DFT results

At the GGA-PBE level, a 2D sheet of ordered Ge₀.₅Sn₀.₅I₂ (-1.5% biaxial strain in its plane) shows an E(ε) − E(0) of 2.180 meV atom⁻¹ and an avg. in-plane σ2D (tension > 0) of -0.393 N/m.
According to PBE+U, Ba₂V₂AgO₆ (I4/mmm, No. 139) has a magnetic moment of 0.00 Bohr magnetons per atom.
At the SevenNet-l3i5+D3(BJ) (machine-learned potential) level, ZrGeSi₂O₈ (Imm2, No. 44) shows a volume of 9.6 Å³/atom.
At the SevenNet-0 (machine-learned potential) level, antiperovskite Ni₂Fe₂N (P4/mmm, No. 123) shows a volume of 10.9 Å³/atom.
At the r2SCAN meta-GGA level, orthorhombic SiS₂ (at 2 GPa) shows an electron effective mass m* of 0.68 m₀.
According to revPBE, VFe₆Co₅ (Cmmm, No. 65) (+2.25% shear strain between [100] and [010]) (remark: doubtful) has a magnetic moment of 1.91 Bohr magnetons per atom.
According to r2SCAN meta-GGA, Zr₂Pb₄C₃Ge₃ (P3m1, No. 156) has a density of 7.673 g/cc, an average nearest-neighbour interatomic distance of 2.514 Å, a cell length a of 3.571 Å, a lattice parameter c of 24.79 Å and a mean first-shell distance at the Zr site of 2.168 Å.
In experiments on unstrained SiO2 (P3221), the volume is 12.58 Å³/atom (298 K, diffraction). At the GGA-PBEsol level, SiO₂ (Pccn, No. 56) (+1% biaxial strain in the (100) plane) shows a volume of 14.1 Å³/atom.
At the PET-OMat-S (machine-learned potential) level, ZrTi3MoN5 (R3m) shows a bulk modulus B0 of 269 GPa.
At the MACE-MPA-0 (machine-learned potential) level, Mn₂CoCuSb₂ (P4̄m2, No. 115) shows a volume of 17.7 Å³/atom.
At the revPBE level, Mg₂SnTiO₆ (Pmm2, No. 25) shows an electron effective mass m* of 0.52 m₀.
At the HSEsol level, CuGaCr2Se6 (R3) (+1% uniaxial strain along [0001]) shows a largest local magnetic moment (spin contribution) of 3.079 Bohr magnetons.
According to GGA-PBE, Ti4Nb4C5 (Cm) (+1.2% biaxial strain in the (001) plane) has a volume of 13.0 Å³/atom.
According to HSE06@PBE, a sheet of GeS has a calculated direct gap Eg,dir of 2.051 eV.
According to PET-MAD-S 1.6 (machine-learned potential), Ruddlesden-Popper Sr2SnO4 (I4/mmm) (+0.75% biaxial strain in the (001) plane) has a volume of 15.0 Å³/atom.
According to PBEsol+D3(BJ), SrZn₂Ge₂ (I4/mmm, No. 139) (remark: doubtful: it includes the strain energy of another functional's geometry) has a ΔEf of -0.41 eV atom⁻¹.
According to SCAN, beta-SiC (-2% biaxial strain in the (001) plane) has a lowest optical phonon frequency at Γ (imaginary shown as negative) of 808.1 cm^-1.
At the WC level, ScIn2GaN4 (P3m1) (+2.4% biaxial strain in the (0001) plane) shows a calculated direct gap Eg,dir of 0.737 eV.
At the PBE+U level, SrInNiO₄ (Pnma, No. 62) shows a ΔEf of -1.81 eV atom⁻¹.
According to MACE-MPA-0 (machine-learned potential), Cs₄LiAgV₂O₈ (Cm, No. 8) (+3% uniaxial strain along [100], other dimensions held) has an E(ε) − E(0) of 1.524 meV atom⁻¹ and a uniaxial tensile stress (negative in compression) of 0.750 GPa.
According to GLLB-SC, Li2ZnSnSe4 (I-4) (+1% biaxial strain in the (001) plane) has a directionally averaged hole effective mass (harmonic mean) of 0.512 m₀.
At the GGA-PBE level, Fe₂Co₂PtNi (P4mm, No. 99) (remark: doubtful: the k-mesh, or the interpolation on it, may be too coarse) shows a near-Fermi-level density of states (DOS, window half-width ≈ 0.2 eV) of 0.738 states/eV per atom and a spin polarization ratio near the Fermi energy of -53.83 %.
At the RPBE level, PtCo₂Si₆ (Immm, No. 71) (remark: doubtful: it includes the strain energy of another functional's geometry) shows a ΔEf of -0.39 eV atom⁻¹.
At the GGA-PBE level, Nb₂CoAlS₂ (Pm, No. 6) shows a near-Fermi-level density of states (DOS, window half-width ≈ 0.2 eV) of 0.387 states/eV per atom.